Computed values

r²SCAN+rVV10 shifted to the HSE06 gap run on Br6Na2Os in #14 finished: refractive index at 589 nm (at 10° from a) = 1.95, refractive index at 589 nm (along b) = 2.32, refractive index at 589 nm (at 22° from c) = 2.35
r²SCAN+rVV10 shifted to the HSE06 gap run on Br3Sc2 in #12 finished: refractive index at 589 nm (at 31° from c) = 1.44, refractive index at 589 nm (along b) = 1.92, refractive index at 589 nm (at 12° from a) = 2.13
r²SCAN shifted to the HSE06 gap run on B5Na3O10Sr in #2 finished: refractive index at 589 nm (at 44° from b) = 1.54, refractive index at 589 nm (nearly perpendicular to the bc plane) = 1.56, refractive index at 589 nm (at 36° from c) = 1.59
r²SCAN+rVV10 shifted to the HSE06 gap run on EuGa2S2Se2 in #66 finished: refractive index at 589 nm (along a) = 2.58, refractive index at 589 nm (along b) = 2.36, refractive index at 589 nm (along c) = 2.48
r²SCAN+U shifted to the HSE06 gap run on GeInMoO6 in #102 finished: refractive index at 589 nm (across c) = 2.44, refractive index at 589 nm (along c) = 2.50
r²SCAN shifted to the HSE06 gap run on Na2AmO2(BO3) in Cmcm finished: refractive index at 589 nm (along a) = 2.04, refractive index at 589 nm (along b) = 1.86, refractive index at 589 nm (along c) = 1.79
r²SCAN+rVV10 shifted to the HSE06 gap run on TlInS2 (thallium indium disulfide) in #15 finished: refractive index at 589 nm (nearly perpendicular to the bc plane) = 2.74, refractive index at 589 nm (along b) = 2.78, refractive index at 589 nm (at 8° from c) = 2.99; vs expt.: refractive index = 2.7 (at 700 nm, in the basal plane, 300 K, reflection and transmission)
r²SCAN+rVV10 shifted to the HSE06 gap run on CuRbSe3U in #63 finished: refractive index at 589 nm (along a) = 2.72, refractive index at 589 nm (along b) = 2.31, refractive index at 589 nm (along c) = 2.92